Calculated properties

Q: What does r2SCAN+U with independent particles and HSE06's gap give for FeO (C2/c) (gap: HSE06, wavelength: 589, thickness: 500)?
A: The electronic contribution to the relative permittivity at the independent-particle level is 4.75.
As measured, FeO (Fm-3m) has an electronic permittivity of 11.13 (298 K, IR reflectivity).

Q: What does the learned potential PET-MAD, at its own relaxed structure and not DFT's give for BeAl2O4 (Fd-3m)?
A: The MLIP-relaxed volume is 8.12 Å³/atom, the MLIP formation energy (MLIP-relaxed structures) is -3.184 eV/atom and the ML-potential decomposition energy (negative if stable, all structures relaxed with the same potential) is 52 meV/atom.
Experiment gives BeAl2O4 (Pnma) a volume of 8.16 Å³/atom (diffraction) and a formation enthalpy of -2280 kJ/mol (298 K).